* calcium complexed with oxygen in Al$_{30}$Ga$_6$N$_{36}$: VASP (PBE+U) E$_t$ − E$_v$ 0.6395 eV, log10 of the hole-capture rate coefficient -7.86 cm³/s, radiative C$_n$ 1.19 10⁻¹³ cm³/s
* monoclinic K$_3$SbO$_4$ in P2/c, #13: r²SCAN volume per atom 16.2 Å3/atom
* vacancy-ordered double perovskite potassium hexachloropalladate(IV) in Fm$\bar{3}$m, #225, (1 1 1) facet: HSE06, with the vacuum from r²SCAN+rVV10 ionisation potential at the HSE06 level 7.69 eV, depth of the HSE06 conduction band edge below the vacuum level at the most stable surface 5.43 eV
* GaAs–AlAs mixed crystal with 43% AlAs and Zn impurities at a density of 10^18.4 cm⁻³ (growth conditions: 900 °C, anion share 0.55): HSE (33% exact exchange) with PBEsol spin-orbit shift acceptor ionization energy E$_A$ 0.0586 eV
* ZnTe:As (N_As = 10^17.4 cm⁻³, T$_{growth}$ = 720 °C, anion share = 0.2): VASP (PBEsol with hybrid band edges) log₁₀ of the valence-band hole concentration in cm⁻³ 17.32, acceptor ionization energy E$_A$ 0.0495 eV, supersaturation in energy terms -0.612 eV
* H|Si2|H at +0.5% strain with 7×10¹² holes per cm²: VASP (PBE, rigid bands) Stark shift of the band gap -6 meV, applied gate bias -0.868 V, capacitive equivalent oxide thickness (CET) 1.76 nm
* CoRh3P2 in P-4m2: r²SCAN E$_{form}$ -0.70 eV atom⁻¹
* trigonal LiAlO$_2$ (lithium aluminate) in P$\bar{3}$m1, #164: r²SCAN volume per atom 8.1 Å3/atom [lab value: LiAlO2 (P41212): volume 10.43 Å³/atom (345 K, diffraction)]
* Pt/Re/Ru(0001) at −1% strain, 170 °C: VASP (RPBE) ε$_d$ -2.77 eV, min. ΔE$_{ex}$ with the 2nd layer 0.99 eV, adsorption energy of CO -0.904 eV, metal–CO stretching wavenumber at the top site 448 cm-1, ν_C–O (on-top CO) 2070 cm-1
* cubic HeZr$_6$Al$_2$ in Fm$\bar{3}$m, #225, spin-unpolarized: r²SCAN volume per atom 19.2 Å3/atom
* TiC on 1.8 nm HfO2 and 0.7 nm SiO2, oxygen plane with 1 C and 2 N, contact plane with 4 Hf, second plane with 2 N: GGA-PBEsol ideal work of separation 7.74 J m⁻²
* cubic Pt$_4$BaRb in F$\bar{4}$3m, #216: r²SCAN+rVV10 density ρ 13.56 g/cm3, signed distance to the hull of all other phases (positive above) -5 meV/atom, atomization energy per atom 5.14 eV atom⁻¹, total density of states (TDOS) at E$_F$ 0.28 per eV per atom
* monoclinic Cd$_2$AsCl$_2$ in P2$_1$/c, #14: r²SCAN E$_{form}$ -0.90 eV atom⁻¹
* orthorhombic Ba(OH)$_2$ (barium hydroxide) in Pnma, #62, (1 0 1) facet: r²SCAN+rVV10 surface energy 0.40 J m⁻²
* Sr7Ti6GeO21 in R-3: r²SCAN density ρ 5.27 g/cm3, signed distance to the hull of all other phases (positive above) 2 meV/atom, atomization energy per atom 6.30 eV atom⁻¹
* orthorhombic Mg$_2$BaSb$_2$ in Pnma, #62: HSE calculated minimum direct band gap 1.30 eV
* trigonal Ga$_8$Mg$_3$TeO$_{18}$ in P3, #143: r²SCAN calculated E$_g$ 2.82 eV
* Pt8In2P in P4/mmm: r²SCAN density ρ 17.28 g/cm3, signed distance to the hull of all other phases (positive above) 0 meV/atom, atomization energy per atom 5.36 eV atom⁻¹, total density of states (TDOS) at E$_F$ 0.46 per eV per atom
* tetragonal SnMgLaSb in P4/nmm, #129: r²SCAN net spin moment 0.00 Bohr magnetons per atom
* tetragonal NbZrSb in I4/mmm, #139: r²SCAN net spin moment 0.00 Bohr magnetons per atom
* Ba5NiCuAg3 in Cmc21: r²SCAN density ρ 5.47 g/cm3, atomization energy per atom 2.85 eV atom⁻¹, total density of states (TDOS) at E$_F$ 0.72 per eV per atom
* B(CC(F)(F)F)Cl2, 100 °C: PySCF (B3LYP, small basis) TS energy on the oxide surface 0.36 eV, ΔE$_{rxn}$ on oxide -0.54 eV, log10 of the oxide selectivity -4.63
* tetragonal OsNi$_3$P$_2$ in P$\bar{4}$m2, #115: r²SCAN volume per atom 12.4 Å3/atom
* orthorhombic Sn$_2$Ta in Fddd, #70: r²SCAN volume per atom 22.4 Å3/atom [lab value: volume 22.04 Å³/atom (diffraction)]